Simulation summary

Formula; Symmetry; System; Method; Remark; Result; observed
MgAg2SiS4; I-42m, tetragonal; at 4 GPa; GGA-PBEsol; -; computed smallest direct gap 1.657 eV; -
beta-magnesium silicide; -; uniaxially strained by +2.4% along [001]; r2SCAN+rVV10; -; volume 21 Å³ per atom; unstrained Mg2Si (Fm-3m): volume 21.22 Å³/atom (diffraction)
InLaPt2Al2 intermetallic; P-3m1, trigonal; -; GGA-PBEsol; -; volume 20 Å³ per atom; -
w-BN; P63mc; +1.5% shear strain between [11-20] and [1-100]; DD-r2SCANH; -; computed band gap 7.4 eV; unstrained BN (hexagonal, P63/mmc): band gap 6.0 eV
In4AuCu intermetallic; I422, tetragonal; -; PET-MAD-S 1.6 (machine-learned potential); without LO-TO splitting; highest zone-center phonon frequency 169 cm⁻¹; -
NiCuTe; P4/nmm; -; HSE; -; computed band gap 0.0 eV; -
francium rubidium tantalum oxide (FrRb2TaO4); I-42m, tetragonal; constrained to the FrK2TaO4 lattice; HSE; -; "mean distance to the nearest neighbour 2.227 Å; mean distance from the Rb site to its 4 nearest neighbours 2.664 Å"; -
NaLi2TaSSe3; Cm; -; GGA-PBEsol; -; mean electron effective mass 1.45 electron masses; -
ordered AlP0.8Sb0.2; Imm2, orthorhombic; constrained to the Ga5P4Sb lattice; r²SCAN; without LO-TO splitting; highest zone-center phonon frequency 453 cm⁻¹; -
scandium indium sulfide (ScInS3); R3c, rhombohedral; constrained to the ScBiS3 lattice; r²SCAN; -; "mean distance to the nearest neighbour 2.640 Å; mean distance from the In site to its 6 nearest neighbours 2.734 Å"; -
yttrium scandium indium nitride (YScIn2N4); R-3m, rhombohedral; uniaxially strained by +1.6% along [0001], zero transverse strain; r²SCAN; -; "energy relative to the unstrained cell 3.242 meV/atom; uniaxial stress, positive in tension 5.431 GPa"; -
BaSrZn2; P4/mmm; -; r²SCAN; -; formation energy -0.2 eV per atom; -
ordered Ge0.2Sn0.8Se0.2Te0.8; I4mm, tetragonal; -; HISS; -; computed band gap 0.5 eV; -
TiNb intermetallic; Pm-3m, cubic; -; GGA-PBEsol; -; "density of states within about 0.2 eV of the Fermi level 1.914 states/eV per atom; mean Fermi velocity 3.946 10⁵ m/s; shear modulus (Hill average) 5.95 GPa; Young's modulus (Hill average) 17.61 GPa; elastic constant C11 170.3 GPa; elastic constant C12 133.5 GPa"; Ti0.5Nb0.5 (alloy, β, Im-3m): Young's modulus 85 GPa (polycrystal, annealed 800 C, water quenched)
ordered Ba0.5Sr0.5GaSi; P4mm, tetragonal; -; HISS; -; computed band gap 0.0 eV; -
Mg2TaCu intermetallic; I4/mmm, tetragonal; -; GGA-PBEsol; without LO-TO splitting; highest zone-center phonon frequency 303 cm⁻¹; -
titanium gold gallium carbide (Ti4AuGaC2); P-6m2, hexagonal; -; GGA-PBEsol; doubtful: the average over energy may be far from the value at the Fermi level itself, and can even change the other way; density of states within about 0.2 eV of the Fermi level 0.627 states/eV per atom; -
KZrPO5; C2/c, monoclinic; -; r²SCAN; -; volume 14 Å³ per atom; -
lanthanum platinum selenide (La2PtSe); P4/mmm, tetragonal; -; r2SCAN+SOC; -; volume 28 Å³ per atom; -
GeS2; Ibam; on the lattice of SiS2; DD-r2SCANH; -; computed band gap 3.6 eV; unstrained GeS2 (amorphous): optical gap 3.07 eV
magnesium cadmium zinc sulfide (MgCdZnS3); P1, triclinic; -; GGA-PBEsol; -; "lowest optical phonon at the zone centre (negative if imaginary) 52.71 cm⁻¹; mean electronic relative permittivity 5.406; long-wavelength refractive index (mean over directions) 2.325"; -
TaWS2Se2; P3m1; +2% biaxial strain in the (0001) plane; HLE17; -; density of states within about 0.2 eV of the Fermi level 0.514 states/eV per atom; -
Ti2AlRh intermetallic; P4/mmm, tetragonal; -; optB86b-vdW+SOC; -; density of states within about 0.2 eV of the Fermi level 1.112 states/eV per atom; -
W4Mo3 intermetallic; R-3m, rhombohedral; -; GGA-PBEsol; -; resistivity at 300 K 6 μΩ cm; -